Simulation summary

Hf3Zr4N7 (C2/m)
functional: r2SCAN
length of lattice vector a: 5.585 Å
unit-cell parameter b: 3.225 Å
lattice parameter c: 18.54 Å

RbTlS2O8 (R32), Se substituting for S, 1 in 8
functional: r2SCAN
length of lattice vector a: 4.926 Å
lattice parameter c: 25.96 Å
⟨d⟩ from the doped site to its 4 NNs: 1.649 Å
relative change in mean atomic volume: 1.111 %

B2Ba2O6Sr (C2/m, monoclinic)
functional: r2SCAN
length of lattice vector a: 9.825 Å
unit-cell parameter b: 5.494 Å
lattice parameter c: 6.893 Å

6H-ZnS (P63mc), Pt substituting for Zn (site 1 of 3), 4.17% Pt
functional: r2SCAN
length of lattice vector a: 3.817 Å
lattice parameter c: 18.65 Å
⟨d⟩ from the doped site to its 4 NNs: 2.372 Å
relative change in mean atomic volume: 0.186 %

L12 FePd3, Ni_Fe, 12.5% Ni doping
functional: PBEsol
length of lattice vector a: 3.821 Å
⟨d⟩ from the doped site to its 12 NNs: 2.704 Å
relative change in mean atomic volume: -0.402 %

Pt3S4Se4Ta (P3m1, trigonal), Te_S (site 4 of 4), substituted fraction x = 1/12
functional: r2SCAN+D3(BJ)
length of lattice vector a: 3.599 Å
lattice parameter c: 22.18 Å
⟨d⟩ from the doped site to its 3 NNs: 2.832 Å
relative change in mean atomic volume: 1.524 %

AsGa3P2 (R3, rhombohedral)
functional: r2SCAN
length of lattice vector a: 6.738 Å
lattice parameter c: 19.25 Å

BaMgPdZn (R3m, rhombohedral)
functional: r2SCAN
length of lattice vector a: 4.640 Å
lattice parameter c: 17.05 Å

C5Ti4W4 (R3m, rhombohedral), Zr_Ti (3-fold site), substituted fraction x = 1/8
functional: r2SCAN
length of lattice vector a: 6.060 Å
lattice parameter c: 14.82 Å
⟨d⟩ from the doped site to its 3 NNs: 2.235 Å
relative change in mean atomic volume: 1.528 %

InGaSeTe (P63mc), Cd substituting for In, 1 in 8
functional: r2SCAN+D3(BJ)
length of lattice vector a: 4.063 Å
lattice parameter c: 16.73 Å
⟨d⟩ from the doped site to its 4 NNs: 2.635 Å
relative change in mean atomic volume: -1.153 %

Ag5MgZn (P4/mmm, tetragonal)
functional: r2SCAN
length of lattice vector a: 4.145 Å
lattice parameter c: 7.293 Å

CoCu2S8Ti3 (R-3m, rhombohedral), Br_S (next to 1 Cu and 3 Ti), substituted fraction x = 1/16
functional: r2SCAN
length of lattice vector a: 7.032 Å
lattice parameter c: 17.30 Å
⟨d⟩ from the doped site to its 4 NNs: 2.670 Å
relative change in mean atomic volume: 2.293 %

MnGeO3 (C2/c)
functional: r2SCAN
remark: not the ground state
length of lattice vector a: 9.926 Å
unit-cell parameter b: 9.258 Å
lattice parameter c: 5.278 Å
observed: a = 9.914, b = 9.273, c = 5.274 Å (298 K, neutron powder diffraction, on the paper's own axes)

Co2GaGe (Fm-3m, cubic)
functional: r2SCAN
length of lattice vector a: 5.734 Å

AgTi2 (I4/mmm, tetragonal), Pb_Ag, substituted fraction x = 1/9
functional: r2SCAN
length of lattice vector a: 2.921 Å
lattice parameter c: 12.20 Å
⟨d⟩ from the doped site to its 12 NNs: 2.971 Å
relative change in mean atomic volume: 1.620 %

O4VZn2 (Imma, orthorhombic), Ga_Zn (6-fold site), substituted fraction x = 1/8
functional: r2SCAN
length of lattice vector a: 5.926 Å
unit-cell parameter b: 5.932 Å
lattice parameter c: 8.384 Å
⟨d⟩ from the doped site to its 6 NNs: 1.984 Å
relative change in mean atomic volume: -0.304 %